First-principles data

| compound | space group | system | method | remark | result | measured |
|---|---|---|---|---|---|---|
| intermetallic ScMn₂ | Fd-3m, #227 | with the lattice vectors of ScOs₂ | HISS | - | DOS near EF (about ±0.2 eV) 0.645 states/eV per atom; degree of spin polarisation around EF -64.27 %; maximum atom-resolved spin moment 3.901 Bohr magnetons | - |
| Hf₃SSeTe₄ | P3m1, #156 | under biaxial strain of -1.6% in the (0001) plane | r2SCAN+D3(BJ) | - | out-of-plane strain normal to (0001) 0.868 % | - |
| Ge₆SSe₃Te₂ | P3m1, #156 | under biaxial strain of +1% in the (0001) plane | PBEsol | - | computed E_gap 0.3 eV | - |
| intermetallic WNi₂ | Cmcm, #63 | biaxially strained by +2% in the (001) plane, cell otherwise fixed | r²SCAN | - | ⟨dNN⟩ 2.541 Å; minimum first-shell distance around W 2.546 Å; maximum distance from W to its first-shell neighbors 2.656 Å | - |
| CdHg₃S₃Te | R3m, #160 | - | N12 | - | softest optical mode frequency at q = 0 (negative if unstable) 24.04 cm⁻¹ | - |
| CS₁₄ | R-3m, #166 | 1 GPa | PBEsol+D3 | - | atomic volume 22 Å3/atom | CS14 (R-3m) at ambient pressure: volume 25.30 Å³/atom (diffraction) |
| La4ZnAg2Ga | R-3m | R-3m order with 50% unlike pairs | PBEsol | - | atomic volume 26 Å3/atom | - |
| intermetallic TiPd₂Ag₄ | C2/m, #12 | +1% uniaxial deformation along [010] | EAM (force field) | doubtful: it relaxed to a cell whose proportions differ from the given one's by over 8% | strain energy Es 0.251 meV/atom; uniaxial stress (+ tensile, − compressive) 0.501 GPa | - |